Compound  Space group  Case  Method  Remark  Result  experiment
ordered Sc0.8Al0.2N  R-3m, rhombohedral  -  DFT (r2SCAN)  -  electron effective mass m* 0.30 m_0  -
Ag2GaAlS4  I-4, tetragonal  +1.6% equibiaxial strain in (001)  r²SCANh+D4  -  calculated energy band gap 2.64 eV  -
Ni3Ge3Si4  Im-3m, cubic  -  DFT (PBE)  -  cell volume per atom 14.4 Å^3/atom  -
CTi2O6  C222, orthorhombic  -  SevenNet-0 (machine-learned potential)  without LO-TO splitting  top zone-centre optical mode 1167 cm⁻¹  -
Mn3Co3Ni4  P4mm  -  WC  -  density of states within about 0.2 eV of the Fermi energy 1.380 states/eV per atom; spin polarization near the Fermi level 8.60 %; largest atomic spin magnetic moment 1.815 μB  -
KSc2AgS4  P2/m, monoclinic  -  PET-MAD-S 1.6 (machine-learned potential)  -  K0 57 GPa  -
orthorhombic CaHfO3  Pnma  +1.5% biaxial strain in the (100) plane  PW91  doubtful: it includes the strain energy of another functional's geometry  E(ε) − E(0) -10.56 meV/atom  -
wurtzite GaP  P63mc  -1% biaxial strain in the (10-10) plane  DFT-LDA  -  lowest q = 0 optical phonon frequency ν_opt (minus sign if imaginary) 69.90 cm⁻¹  -
PbMgSSe  P-6m2  -  DFT (PBE)  doubtful: it includes the strain energy of another functional's geometry  E_f -0.73 eV per atom  -
face-centered cubic Ni  -  -  DFT (r2SCAN)  -  cell volume per atom 10.5 Å^3/atom  volume = 10.94 Å³/atom (293 K, diffraction)
Sn2GeSi3N8  C2, monoclinic  -1.6% equibiaxial strain in (001)  DFT (PBE)  -  cell volume per atom 11.5 Å^3/atom  -
MgTiS3  P1, triclinic  -  MACE-MPA-0 (machine-learned potential)  -  cell volume per atom 20.2 Å^3/atom  -
CaVAsO6  Cm, monoclinic  (001) in-plane biaxial strain of +1%, no out-of-plane cell relaxation  mBJ  doubtful  electron effective mass m* 8.06 m_0  -
MgCu2Zn3O6  R3, rhombohedral  lattice parameters set to MgCd2Zn3O6 values  DFT (PBE)  -  average nearest-neighbour interatomic distance 2.056 Å; average distance from the Cu site to its 4 nearest neighbors 2.080 Å  -
NaLiAu2Ge2  Imm2, orthorhombic  -  DFT (r2SCAN)  -  cell volume per atom 18.9 Å^3/atom  -
2H-WSe2  P63/mmc, hexagonal  -  DFT-LDA  -  cell volume per atom 19.5 Å^3/atom  volume = 20.26 Å³/atom (diffraction)
CaSnO2  R3m, rhombohedral  -  PW91  -  electron effective mass m* 1.50 m_0  -
HgMnSSe  Cm, monoclinic  -  PET-OMat-S (machine-learned potential)  doubtful  cell volume per atom 26.4 Å^3/atom  -
Al4AsSb3  I-42m  -  SCAN  -  calculated energy band gap 1.30 eV  -
MgCdSn2O6  R3, rhombohedral  -2% equibiaxial strain in (0001)  DFT (PBE)  doubtful  E(ε) − E(0) 10.60 meV/atom  -
Ni3Sb  P63/mmc  +1% biaxial strain in the (0001) plane  PET-OMAD-S (machine-learned potential)  -  cell volume per atom 12.6 Å^3/atom  unstrained Ni3Sb (Pmmn): volume = 13.02 Å³/atom (diffraction)
BN  -  free-standing 2D crystal, +3% in-plane biaxial strain  DFT (PBEsol)  -  IP 6.01 eV  -
rutile HfO2  P42/mnm, tetragonal  +1% [110] uniaxial strain  GW (G₀W₀@LDA)  -  calculated energy band gap 5.84 eV  unstrained HfO2 (phase not stated): band gap = 5.8 eV (approximate)
Ti3W3C5  Cm, monoclinic  +0.8% equibiaxial strain in (001)  PET-OMat-S (machine-learned potential)  -  cell volume per atom 11.3 Å^3/atom  -